DFT results

Within AK13, rhombohedral GaCrB₂O₆ (space group R3̄, #148) (+2.25% uniaxial strain along [0001], other dimensions held) (remark: doubtful) is found to have a hole conductivity effective mass (directional harmonic mean) of 3.452 m0.
triclinic TiHfLi₄Na₄O₈ (space group P1̄, #2) was studied in HSE, where its calculated direct gap Eg,dir equals 4.524 eV.
orthorhombic SnSi₅C₂ (space group Pmm2, #25) (+1.8% shear strain between [010] and [100]) was studied in r²SCAN, where its calculated energy band gap equals 0.0 eV.
Mo2NbW5 (space group Cmmm) (on the lattice of Ta2NbW5) was studied in r²SCAN, where its θD^el equals 374.2 K.
tetragonal Mn₃Hf₅ (space group P4/mmm, #123) was studied in PET-OMat-S (machine-learned potential), where its V/N equals 17 Å3/atom.
Within HSE, hexagonal In₃AuPt₂Y₃ (space group P6̄2m, #189) is found to have a ΔHf of -1.1 eV atom⁻¹.
Within rev-vdW-DF2, h-BN (space group P6₃/mmc, #194) (-2.4% uniaxial strain along [1-100]) is found to have a total energy per atom referenced to zero strain of 14.01 meV/atom and a uniaxial stress σ (positive in tension) of -20.89 GPa.
rhombohedral AgK₄RbAs₂ (space group R3̄m, #166) was studied in GGA-PBEsol, where its V/N equals 32 Å3/atom.
Within HSE, orthorhombic VMg₂O₃ (space group Immm, #71) (+2% uniaxial strain along [010], other dimensions held) is found to have a magnetic moment per atom of 0.0 μ_B/atom.
Within HSE, orthorhombic Ni₂Si is found to have a V/N of 11 Å3/atom. When it is measured, the volume is 10.92 Å³/atom (diffraction).
Within rSCAN, BeHg3S4 (space group P-43m) (at 2 GPa) is found to have a photon energy at which the absorption coefficient reaches 10 μm⁻¹ of 2.414 eV, a reflectance at 589 nm of 26.01 %, an index of refraction at 589 nm of 3.041, an extinction coefficient at 589 nm of 0.332, an index of refraction at 193 nm of 2.314 and an extinction coefficient at 193 nm of 1.557.
trigonal Sn₂Nb₂S₇Se (space group P3m1, #156) was studied in DFT-LDA, where its electronic DOS in a window of about ±0.4 eV centered on the Fermi energy equals 0.343 states/eV per atom.